Simulation summary

Q: What does LDA give for SrCaCoMoO6 in I-4?
A: The near-Fermi-level density of states (DOS, window half-width ≈ 0.4 eV) is 0.341 states/eV per atom, the spin polarization near E_F is -81.19 % and the maximum spin magnetic moment on a single atom is 2.486 μB.

Task: estimate the HSE06 result for the (001) surface of Pd3AgZn in C2/m (7.0 Å film).
Answer: calculated VBM–CBM gap 0.00 eV

Q: What does r²SCAN give for copper at the nickel position (Cu(Ni)) in TiRh2Ni in No. 123 (1 in 8)?
A: The a is 3.837 Å, the c-axis lattice parameter is 3.579 Å, the mean dopant-site bond length (CN = 12) is 2.668 Å and the per-atom volume change ΔV/V_0 is 0.312 %.

Task: estimate the PET-OMat-S (machine-learned potential) result for Ta4W2Mo3 in P-3m1.
Answer: C44 88.54 GPa and ν_VRH 0.349

Q: What does r²SCAN give for Mg3ZnAl3 in P63/m (remark: doubtful)?
A: The near-Fermi-level density of states (DOS, window half-width ≈ 0.4 eV) is 0.350 states/eV per atom.

Q: What does PBEsol give for TiVO4 in Pca21?
A: The K_0 is 209 GPa.

Q: What does HSEsol give for Ti6NiAg3Al2 in I4mm (remark: doubtful: it includes the strain energy of another functional's geometry)?
A: The energy of mixing ΔE_mix (reference states: Ti3Ni2Al and Ti3Ag2Al, both in space group P4/mmm) is 87.46 meV/atom.

Task: estimate the PBEsol result for a (010) slab of SrHN in No. 63 (12.6 Å film).
Answer: ionisation energy 2.25 eV

Task: estimate the optB86b-vdW result for iridium at the zinc position (Ir(Zn)) in LN-type ZnTiO3 (1 in 8) (remark: doubtful: it includes the strain energy of another functional's geometry).
Answer: substitution energy 3.82 eV

Q: What does HSE12s give for HfMoN2 in No. 149?
A: The near-Fermi-level density of states (DOS, window half-width ≈ 0.4 eV) is 0.265 states/eV per atom.

Q: What does BEEF-vdW give for Ta6FeIr in No. 200?
A: The mean atomic volume is 16.9 Å3/atom.

Q: What does HISS+SOC give for a (100) slab of SrAg4 in No. 139 (8.6 Å film)?
A: The work function φ is 3.27 eV.

Task: estimate the PBEsol+D3(BJ) result for In substituting for Mg in MgHg3S4 in P-43m (1 in 4) (remark: doubtful: it includes the strain energy of another functional's geometry).
Answer: substitution energy 1.88 eV

Q: What does PBEsol give for neutral interstitial zinc (Zn(i)) in ordered Mg0.5Zn0.5O in No. 26 (32-atom cell, from the pure elements)?
A: The energy of formation is 3.96 eV.

Task: estimate the mBEEF result for the (11-20) surface of KIrS2 in R-3m (5.6 Å film) (remark: doubtful: it includes the strain energy of another functional's geometry).
Answer: surface energy per unit area 0.86 J m-2

Task: estimate the optB86b-vdW result for a (100)-oriented slab of Pt4In (about 9 Å thick ({310} on the underlying cubic axes)).
Answer: calculated VBM–CBM gap 0.00 eV

Task: estimate the LDA result for a (010) slab of InGa2PSb2 in No. 8 (8.5 Å film).
Answer: ionisation energy 4.82 eV

Task: estimate the HSE06 result for the (001) surface of Mo2Ge3 in C2/m (8.0 Å film).
Answer: near-Fermi-level density of states (DOS, window half-width ≈ 0.2 eV) 0.597 states/eV per atom

Q: What does r²SCAN give for Li2ZnSiS2Te2 in No. 5 (remark: doubtful)?
A: The electron effective mass m* is 0.33 m0.

Task: estimate the HSE06 result for a (100) slab of Sc6Zr2O in No. 12 (5.8 Å film).
Answer: near-Fermi-level density of states (DOS, window half-width ≈ 0.2 eV) 0.710 states/eV per atom

Task: estimate the r²SCAN result for tellurium at the arsenic position (Te(As)) in ordered MgSiP1.5As0.5 in No. 5 (1 in 8).
Answer: substitution energy 1.28 eV

Q: What does PBEsol give for indium at the antimony position (In(Sb)) (next to 3 Cr and 3 Fe) in CrFe3Sb4 in No. 164 (1 in 16)?
A: The substitution energy is 1.08 eV.

Q: What does r2SCAN+D3(BJ) give for zirconium at the indium position (Zr(In)) (site 1 of 2) in epsilon-InSe in No. 187 (1 in 16) (remark: doubtful: the moment doesn't fit the electron count, so bands are partly filled on this k-mesh)?
A: The calculated largest energy gap near the Fermi level is 0.654 eV and the calculated energy gap between occupied and unoccupied states is 0.000 eV.
In the lab, undoped InSe (P-6m2) shows a band gap of 1.31 eV (4 K, near-band-edge photoluminescence peak).

Task: estimate the PBEsol result for a neutral Au vacancy in Zr4AuN3 in P63/mmc (48-atom cell).
Answer: near-Fermi-level density of states (DOS, window half-width ≈ 0.4 eV) 0.436 states/eV per atom

Task: estimate the HSE06 result for the (001) surface of CaMg4Au2 in P42/mnm (11.1 Å film) (remark: doubtful).
Answer: near-Fermi-level density of states (DOS, window half-width ≈ 0.2 eV) 0.397 states/eV per atom

Q: What does AM05 give for calcium at the strontium position (Ca(Sr)) in SrAuAg in No. 62 (1 in 8) (remark: doubtful: it includes the strain energy of another functional's geometry)?
A: The substitution energy is 0.11 eV.

Q: What does GFN1-xTB (tight binding) give for rhenium at the niobium position (Re(Nb)) in NbS in No. 156 (1 in 18) (remark: doubtful: it relaxed to a cell whose proportions differ from the given one's by over 8%)?
A: The near-Fermi-level density of states (DOS, window half-width ≈ 0.4 eV) is 1.522 states/eV per atom.

Task: estimate the r2SCAN+rVV10 result for Y2Co2Ga in No. 15.
Answer: E_form -0.33 eV/atom

Task: estimate the HSE06 result for Sc2Hf2Zr in No. 166.
Answer: near-Fermi-level density of states (DOS, window half-width ≈ 0.4 eV) 1.119 states/eV per atom

Q: What does PBEsol give for CaCrNiP2 in No. 22?
A: The mean atomic volume is 14.8 Å3/atom.

Task: estimate the HSE06 result for the (110) surface of LaLu2AlO6 in Pmn21 (9.3 Å film).
Answer: ionisation energy 5.08 eV

Task: estimate the r²SCAN result for a (100) slab of MoNi2Si2 in No. 127 (6.7 Å film).
Answer: work function φ 5.15 eV